Computed values

Ga₃PTe₃ (C222₁) | r²SCAN | volume: 28 Å³/atom
TaO₂I (Cmcm) | r²SCAN (remark: or more) | electron mass in the heaviest direction: 50 mₑ
NiSi₃P₄ (I-42m) | r2SCAN+rVV10 | volume: 17 Å³/atom; vs lab value: volume 17.22 Å³/atom (diffraction)
ScAuZn2 (F-43m) | GGA-PBEsol | volume: 16 Å³/atom
BaAl₂F₈ (barium aluminum fluoride) (C2/m) | r²SCAN | formation energy: -4.0 eV/atom
hafnium dihydride (I4/mmm), element: H | PET-MAD, harmonic (on a structure that the potential relaxed and DFT didn't) | lowest optical phonon at Γ (negative if imaginary) by a learned potential: 1126 cm⁻¹ | highest phonon at Γ without the LO shift by a learned potential: 1275 cm⁻¹ | lowest phonon among the waves that double the cell (negative if imaginary) by a learned potential: 102 cm⁻¹ | most imaginary phonon (negative, or 0 if there is none) by a learned potential: 0 cm⁻¹ | top of the phonon spectrum by a learned potential: 1296 cm⁻¹ | mean phonon frequency by a learned potential: 839 cm⁻¹
PbGeO3 (Pm-3m) | GGA-PBE | density: 9.22 g/cm³ | energy above competing phases: 217 meV/atom | cohesive energy: 4.48 eV/atom | states at Fermi level: 0.04 per eV per atom; vs lab value: PbGeO3 (phase not stated): density 6.54 g/cm³ (single crystal)
Ca₂Pd₃PtAs₃ (calcium palladium platinum arsenide) (Imm2) | GGA-PBEsol | rise of pressure for each kelvin at fixed volume and 300 K by PBEsol: 2.61 MPa/K
P₂O₃S₂ (R3), gap: G0W0 | the Bethe-Salpeter equation (on r2SCAN's bands, from G0W0's gap) | theoretical photon energy of the first bright exciton (counted from G0W0's gap): 5.69 eV
double perovskite TaScBa₂O₆ | HSE | theoretical least direct gap: 4.68 eV | theoretical band gap with spin-orbit coupling: 4.61 eV; vs lab value: band gap 4.66 eV (powder, diffuse reflectance)
titania-II | r²SCAN (remark: without LO-TO splitting) | highest zone-center phonon frequency: 822 cm-1; vs lab value: TiO2 (rutile, P42/mnm): highest zone-centre phonon 826 cm⁻¹ (Raman-active B2g mode)
Ca3Sc2Ti3O12 (Ia-3d) | r2SCAN, of the electrons alone, at long wavelengths | refractive index: 1.982 | birefringence: 0.000